Calculated properties

When PdS [#131] is calculated with SCAN, the energy of formation is -0.51 eV per atom. Experiment gives PdS (P42/m) a formation enthalpy of -18 kcal/mol (298 K). When beta-LuBO3 is calculated with DFT-LDA, the energy of formation is -3.37 eV per atom. We ran PET-OMAD-S (machine-learned potential) on InAl2As3 [#156] and found that its energy of formation is -0.33 eV per atom. When LaSnPb2 [#123] is calculated with r2SCAN meta-GGA, the energy of formation is -0.56 eV per atom. When TiTaRe2 [#99] is calculated with r2SCAN meta-GGA, the energy of formation is -0.25 eV per atom. We ran GGA-PBEsol on Sb2GaP2As [#119] and found that its energy of formation is 0.15 eV per atom. We ran GGA-PBEsol on chalcopyrite LiGaTe2 [I-42d] and found that its energy of formation is -0.58 eV per atom. When YGa2 [P6/mmm] is calculated with GGA-PBEsol, the energy of formation is -0.72 eV per atom. Experiment gives it a formation enthalpy of -204.3 kJ/mol (powder, high-temperature direct synthesis calorimetry).